Calculated properties

With r²SCAN+rVV10, we obtain for beta-cristobalite SiO2 in I-42d (+2% uniaxial strain along [110]) a cell volume per atom of 14.7 A^3/atom. Measurements on unstrained SiO2 (P3121) find a volume of 12.58 Å³/atom (diffraction).